DFT results

We ran DFT (PBEsol) on trigonal Ti3Mo3C2P4 (P-3m1, #164) and found that its bulk modulus B is 214 GPa. We ran DFT-LDA on a 2D form of W2Mo2S5Se3 (remark: doubtful) and found that its valence band maximum below the vacuum level is 5.59 eV. We ran PET-MAD-S 1.6 (machine-learned potential) on cubic SrZrPt4 (F-43m, #216) (+1.5% (110) biaxial strain) and found that its V/N is 18.8 Å^3/atom. When rhombohedral Mg2ZrHfS6 (R3, #146) (keeping the Mg2ZrTiS6 lattice) is calculated with DFT (PBE), the mean nearest-neighbour distance is 2.506 Å and the average Hf-site bond length (6 nearest neighbors) is 2.531 Å. We ran PET-MAD-S 1.6 (machine-learned potential) on tetragonal Sr2BiH (P4/mmm, #123) and found that its E_f is -0.90 eV atom⁻¹. We ran WC on tetragonal BaPbTi2O6 (P4/mmm, #123) (-2.25% (001) biaxial strain) and found that its theoretical lowest direct band-gap energy E_dir is 1.939 eV. When wurtzite AlN (P63mc, #186) (uniaxially strained by -0.5% along [1-100]) is calculated with DFT (PBEsol) (remark: without LO-TO splitting), the highest phonon wavenumber at q = 0 (without LO–TO splitting) is 717 cm⁻¹. In the lab, AlN (F-43m) shows a highest zone-centre phonon of 646 cm⁻¹ (film, infrared spectroscopic ellipsometry). When CsHClF (Ima2) is calculated with DFT (PBEsol), the E_f is -1.86 eV atom⁻¹. We ran DFT (PBEsol) on hexagonal RbGaTe2 (P63/mmc, #194) and found that its mass density is 5.396 g/cm³, its mean nearest-neighbour distance is 3.039 Å, its unit-cell edge length a is 4.142 Å, its c is 17.00 Å and its average Ga-site bond length (6 nearest neighbors) is 2.849 Å. When trigonal InGaP2 (P3m1, #156) (+3% (0001) biaxial strain) is calculated with vdW-DF, the V/N is 26.3 Å^3/atom. We ran DFT (PBE) on tetragonal Fe (I4/mmm, #139) (uniaxially strained by +2.4% along [001]) and found that its V/N is 11.0 Å^3/atom. Experimentally, unstrained Fe (Im-3m) has a volume of 11.76 Å³/atom (298 K, diffraction). When LiCdBi (F-43m) (on the lattice of LiMgBi) is calculated with vdW-DF-cx, the ν_VRH is 0.336, the longitudinal sound speed in the polycrystalline material is 2.874 km s⁻¹, the aggregate shear-wave velocity VS is 1.428 km s⁻¹ and the Debye temperature derived from elastic moduli is 160.1 K. We ran DFT (PBEsol) on TiAl (P-6m2) (+1% biaxial strain in the (0001) plane) and found that its V/N is 16.5 Å^3/atom. We ran PET-MAD-S 1.6 (machine-learned potential) on orthorhombic MgRu6As2P2 (Amm2, #38) (+2% (001) biaxial strain) and found that its V/N is 14.6 Å^3/atom. When monoclinic WMo2GeSi5 (Cm, #8) is calculated with r2SCAN meta-GGA, the mass density is 7.945 g/cm³, the mean nearest-neighbour distance is 2.588 Å, the unit-cell edge length a is 12.06 Å, the lattice parameter b is 4.565 Å, the c is 4.550 Å and the angle between the a and c axes of the conventional cell is 100.7 deg. We ran AM05 on SbGa4P3As2 (R3m) and found that its E_f is -0.16 eV atom⁻¹.